Computed values

DFT (PBEsol) run on Mg3ZnO4 (Cmmm) finished: calculated band gap = 3.3 eV
PBE0@PBE run on Ga2AlN3 (Cc) finished: calculated band gap = 4.2 eV [lab value: Ga2AlN3 (alloy, P63mc): band gap 4.09 eV (film, photoluminescence peak)]
WC run on Cd₂SSe (C2/m) finished: calculated band gap = 0.0 eV
GFN1-xTB (tight binding) run on TaMo3S6Se2 (Imm2), +2% uniaxial strain along [100] finished: calculated band gap = 0.0 eV
SCAN run on HgScF₄ (R3̄m) finished: calculated band gap = 0.0 eV
DFT (r2SCAN) run on TaSiCSn (Pmm2), -1.5% strain applied along the [001] axis finished: calculated band gap = 0.0 eV
WC run on cadmium diiodide (CdI₂), atomically thin sheet finished: calculated band gap = 2.5 eV
hybrid DFT (HSE06) run on CaCdCo₄O₈ (F4̄3m), at 20 GPa finished: calculated band gap = 3.8 eV
HSE06@PBE run on Ta₃NbO₁₀ (Pm), (010) biaxial strain, ε = -2.4% finished: calculated band gap = 3.6 eV
GW (G₀W₀@PBEsol) run on InAl₂P₃ (I4̄m2), cell parameters taken from InAl₂As₃ finished: calculated band gap = 2.1 eV
PBE0 run on Al₄PAs₂Sb (Cm) finished: calculated band gap = 2.2 eV
DFT (PBEsol) run on Sr₂FeCuO₆ (Fm3̄m), +1.2% strain applied along the [111] axis finished: calculated band gap = 0.0 eV
r2SCAN+rVV10 run on Pt₃Zn₃Ga₂ (Pmm2), cell parameters taken from Pt₃Zn₃Sn₂ finished: calculated band gap = 0.0 eV
WC run on HfZr₃V₂N₆ (P3̄m1) (remark: doubtful) finished: calculated band gap = 0.0 eV
B3LYP run on GeSi3 (P3m1), at 1 GPa finished: calculated band gap = 1.7 eV
HSE06@PBE run on 2H-tungsten(IV) telluride finished: calculated band gap = 1.2 eV [lab value: WTe2 (1T'): band gap 0.06 eV (monolayer, film, epitaxial, approximate, spin-orbit gap, STS and ARPES)]
LDA (VWN) run on SrSnF₂I₂, atomically thin sheet, cell parameters taken from CaSnF₂I₂ finished: calculated band gap = 2.2 eV
hybrid DFT (HSE06) run on LaAuO2 (P-6m2) finished: calculated band gap = 0.0 eV
HSE06@PBE run on Mg₂ZnO₃ (I4/mmm), +1.5% [001]/[110] shear strain finished: calculated band gap = 4.3 eV
hybrid DFT (HSE06) run on BaSrAl₈ (Cmmm), +0.8% strain applied along the [100] axis finished: calculated band gap = 0.0 eV
DFT (PBEsol) run on Na₄SSe (P4/mmm), (001) biaxial strain, ε = +2% finished: calculated band gap = 2.1 eV
DFT (PBEsol) run on Ge₅Si₂C₃ (Cm), at 8 GPa finished: calculated band gap = 0.0 eV
DFT (PBE) run on Li2TaNbO6 (C2), +0.5% uniaxial strain along [010] finished: calculated band gap = 3.8 eV
HSE06@PBE run on In₂GaP₃ (Imm2), [001] axis strained by -2.4%, remaining dimensions unchanged finished: calculated band gap = 1.7 eV